Simulation summary

* Zn3HgCd2S6 (P3m1, No. 156): EV93 ε∞ (isotropic average) 5.713, directionally averaged long-wavelength refractive index 2.390
* SnZnAg2Se3S (Cm, No. 8): DFT-r2SCAN (remark: without LO-TO splitting) top zone-centre optical mode 312 cm⁻¹
* CdBe2S2Se (Cmc2_1, No. 36): MS-PBEl average electron effective mass 0.53 m₀
* Hf2Mg2SrO7 (I4/mmm, No. 139): PBEsol+U average electron effective mass 0.51 m₀
* InAuSc2 (P4/mmm, No. 123), at 1 gigapascals: PET-OMat-S (machine-learned potential) lowest optical phonon frequency at Γ (imaginary shown as negative) 68.82 cm⁻¹
* Pb4SSe2Te (Pmm2, No. 25): PET-OMat-S (machine-learned potential) formation energy -0.5 eV per atom
* 1T-hafnium disulphide: r²SCAN+D3(BJ) lowest optical phonon frequency at Γ (imaginary shown as negative) 159.4 cm⁻¹, average κL at room temperature 13.31 W m-1 K-1, κ_lat ⊥ c at room temperature 18.49 W m-1 K-1, average lattice thermal conductivity of the isotopically pure crystal at room temperature 13.41 W m-1 K-1
* MgZn4Te5 (I-4m2): DFT-PBEsol average electron effective mass 0.10 m₀
* HgCdSe2 (Cm, No. 8), -1.5% biaxial strain parallel to (001): B3PW91 calculated VBM–CBM gap 0.9 eV
* Cu2VZrGe4 (P4mm, No. 99): DFT (LDA) calculated VBM–CBM gap 0.0 eV
* Pb2AgBr5 (C2/c, No. 15), at 2 gigapascals: DFT-r2SCAN unit-cell edge length a 16.44 Å, lattice parameter b 6.935 Å, lattice constant c 7.953 Å, D_calc 6.793 g/cm^3, average distance from each atom to its closest neighbor 2.875 Å, shortest center-to-vertex distance in the Pb coordination polyhedron 2.953 Å; vs lab value: Pb2AgBr5 (C2/c): a = 16.697, b = 7.053, c = 7.982 Å (crystal structure determination, on the paper's own axes)
* InLuRbFrI6 (F-43m, No. 216): PET-MAD-S 1.6 (machine-learned potential) mean atomic volume 49 Å^3/atom